Calculated properties

Q: What does r²SCAN give for tetragonal HfRh2Zn (P4/mmm, #123)?
A: The elastic constant (C11) is 280 GPa, the elastic constant (C12) is 139 GPa, the elastic constant (C13) is 168 GPa, the elastic constant (C33) is 284 GPa, the elastic constant (C44) is 99.2 GPa and the elastic constant (C66) is 117 GPa.

Q: What does r²SCAN give for tetragonal Ba2Pd3CuSn4 (P-4m2, #115)?
A: The electrons per atom (filled shells, Ba 5p) is 6.0, the band centre from the Fermi level (filled shells, Ba 5p) is -13.42 eV, the electrons per atom (filled shells, Pd 4d) is 9.4, the band centre from the Fermi level (filled shells, Pd 4d) is -3.12 eV, the electrons per atom (filled shells, Cu 3d) is 9.8 and the band centre from the Fermi level (filled shells, Cu 3d) is -2.94 eV.

Q: What does r²SCAN+rVV10 give for Ba6AsS2I3 (C2/m)?
A: The computed band gap with spin-orbit coupling is 0.00 eV.

Q: What does r²SCAN give for tetragonal SrEuCu2S2F2 (P4mm, #99)?
A: The site moments (Eu) is 6.72 μB.

Task: estimate the r²SCAN result for tetragonal PdAuZn (I4mm, #107).
Answer: volume 15.2 Å³ per atom

Q: What does r²SCAN give for Pt7InSi2 (I4/mmm)?
A: The permittivity at 633 nm (ε1) is -4.1 and the permittivity at 633 nm (ε2) is 25.

Q: What does r²SCAN give for PdPtCu2 (P4/mmm)?
A: The formation energy is -0.14 eV per atom.

Q: What does r²SCAN+rVV10 give for triclinic C24H16N8O12 (P-1, #2)?
A: The formation energy is -0.15 eV per atom.

Task: estimate the r²SCAN result for orthorhombic CaYPt2Ga4 (Amm2, #38).
Answer: nearest neighbours (Pt–Ga) 2.61 Å, nearest neighbours (Ga–Ga) 2.62 Å, nearest neighbours (Ca–Pt) 2.92 Å and nearest neighbours (Y–Pt) 2.93 Å

Task: estimate the r²SCAN result for ScRh4Sn6 (I-42m).
Answer: states at the Fermi level per eV per atom of its element (Sc 3d) 1.07, states at the Fermi level per eV per atom of its element (Rh 4d) 0.48, states at the Fermi level per eV per atom of its element (Sn 5s) 0.030 and states at the Fermi level per eV per atom of its element (Sn 5p) 0.30

Q: What does r²SCAN+rVV10 shifted to the HSE06 gap give for orthorhombic CsTl2MgCl5 (Immm, #71)?
A: The onset of direct absorption at 1 per μm is 4.72 eV, the computed onset above band gap is 0.03 eV, the onset of direct absorption at 10 per μm is 5.43 eV, the direct absorption at 589 nm is 0.00 per μm and the efficiency of an ideal solar cell 0.5 μm thick by direct absorption is 0.0 %.

Task: estimate the r²SCAN+rVV10 result for rhombohedral Na3InPu3Se8 (R-3m, #166).
Answer: magnetic moment 0.93 μB per atom

Q: What does r²SCAN+rVV10 give for orthorhombic barium disulfide (Immm, #71)?
A: The energy above hull is 49 meV/atom, the cohesive energy is 4.44 eV/atom and the density is 3.71 g/cm³.
Measurements on BaS2 (YbS2 type, C2/c) find a density of 3.84 g/cm³ (single crystal, X-ray density, X-ray diffraction).

Q: What does HSE06 give for orthorhombic BaCeAgTe2Se (Cmcm, #63)?
A: The computed band gap is 1.69 eV.

Q: What does r²SCAN give for trigonal AcScNpO6 (P-31c, #163)?
A: The volume is 15.7 Å³ per atom.

Task: estimate the r²SCAN result for orthorhombic Sr2In3Sn3 (Pmmm, #47).
Answer: width of hyperbolic range 0.00 eV and mean interband ε2 from 800 to 2500 nm 45

Task: estimate the r²SCAN result for cubic CoSbTe (P213, #198).
Answer: field gradient Vzz (Co) -4.15 ×10²¹ V/m², field gradient's asymmetry (Co) 0.00, quadrupole coupling size (Co) 42.2 MHz, highest NQR line (Co) 9.04 MHz, field gradient Vzz (Sb) 30.6 ×10²¹ V/m² and field gradient's asymmetry (Sb) 0.00

Task: estimate the HSE06 result for monoclinic Cr3O8 (C2/m, #12).
Answer: computed least direct gap 2.06 eV

Task: estimate the r²SCAN result for orthorhombic Ba2PdH6 (Cmce, #64).
Answer: formation energy -0.57 eV per atom

Q: What does r²SCAN give for hexagonal TaIrGa (P-62m, #189)?
A: The mean Bader basin volume (Ta) is 13.5 Å³, the mean Bader basin volume (Ir) is 19.8 Å³ and the mean Bader basin volume (Ga) is 12.9 Å³.

Task: estimate the r²SCAN+rVV10 result for tetragonal Cs3Ru2OCl10 (I4/mmm, #139).
Answer: quadrupole coupling size (O) 2.38 MHz and highest NQR line (O) 0.715 MHz

Q: What does r²SCAN give for tetragonal Sr2AgAu3Ge4 (P-4m2, #115)?
A: The states at the Fermi level per eV per atom of its element (Sr 4d) is 0.30, the states at the Fermi level per eV per atom of its element (Ag 4d) is 0.096, the states at the Fermi level per eV per atom of its element (Au 5d) is 0.12, the states at the Fermi level per eV per atom of its element (Ge 4s) is 0.057 and the states at the Fermi level per eV per atom of its element (Ge 4p) is 0.49.

Task: estimate the r²SCAN result for orthorhombic Cu4AuZn3 (Pmma, #51).
Answer: states at the Fermi level 0.26 per eV per atom

Task: estimate the r²SCAN+rVV10 result for Y2NICl2 (C2/m).
Answer: hole density of states mass 7.1 m_e, effective density of valence states at 300 K 4.7e+20 per cm³ and distance to the next valence band 0.22 eV

Q: What does r²SCAN give for cubic Au4InBi (F-43m, #216)?
A: The reflectance (450 nm) is 67 %, the reflectance (550 nm) is 49 %, the reflectance (633 nm) is 44 % and the reflectance (650 nm) is 45 %.

Q: What does r²SCAN give for orthorhombic BaLaNi10 (Pmmm, #47)?
A: The states at the Fermi level is 0.71 per eV per atom.

Q: What does r²SCAN+rVV10 give for rhombohedral Cs4PbCl6 (R-3c, #167)?
A: The bulk modulus is 16 GPa.
As measured, Cs4PbCl6 (R-3c) has a bulk modulus of 13.2 GPa (trigonal phase I, single crystal, 300 K, high-pressure single-crystal X-ray diffraction).

Task: estimate the r²SCAN result for rhombohedral Na3Cr3SiSe8 (R-3m, #166).
Answer: energy above hull 19 meV/atom, cohesive energy 3.54 eV/atom and density 4.51 g/cm³

Task: estimate the r²SCAN+rVV10 result for triclinic C13H10ClN3OS (P-1, #2).
Answer: volume 10.7 Å³ per atom

Task: estimate the r²SCAN shifted to the HSE06 gap result for CuNpF6 (I4/m).
Answer: refractive index at long wavelengths 1.51, electronic permittivity 2.27, refractive index at 589 nm 1.53, birefringence at long wavelengths 0.008, birefringence at 589 nm 0.021 and Abbe number 25

Task: estimate the r²SCAN result for trigonal Li3HF2 (P3m1, #156).
Answer: mean Bader charge (Li) 0.89 e, mean Bader charge (H) -0.85 e and mean Bader charge (F) -0.92 e

Q: What does r²SCAN+rVV10 give for monoclinic Y2SnS4 (C2/m, #12)?
A: The computed least direct gap with spin-orbit coupling is 1.65 eV.